{"formula": "cubic NiO (nickel oxide)", "sg": "Fm-3m, cubic", "experiment": "volume = 9.08 Å³/atom (diffraction)", "xc": "rVV10", "remark": "not the ground state", "volume [Å³ per atom]": 10}
{"formula": "tetragonal PtNiCu2", "sg": "I-4m2, tetragonal", "xc": "PBEsol", "volume [Å³ per atom]": 12}
{"formula": "monoclinic In4SbP3", "sg": "Cm, monoclinic", "xc": "r2SCAN", "volume [Å³ per atom]": 28}
{"formula": "trigonal Ga6NP2As3", "sg": "P3m1, trigonal", "xc": "r2SCAN", "volume [Å³ per atom]": 20}
{"formula": "orthorhombic ZrAuLi2", "sg": "Pmm2, orthorhombic", "xc": "r2SCAN", "volume [Å³ per atom]": 18}
{"formula": "tetragonal BaAuSiGe2", "sg": "I4mm, tetragonal", "xc": "HSEsol+SOC", "volume [Å³ per atom]": 21}
{"formula": "trigonal MgZnS2", "sg": "P3m1, trigonal", "case": "at 4 GPa", "xc": "mBEEF", "volume [Å³ per atom]": 20}
{"formula": "rhombohedral Sb2Se2Te", "sg": "R-3m, rhombohedral", "case": "at 1.5 GPa", "experiment": "Sb2Se2Te (R3m) at ambient pressure: volume = 28.79 Å³/atom (diffraction)", "xc": "r²SCAN+D4", "volume [Å³ per atom]": 28}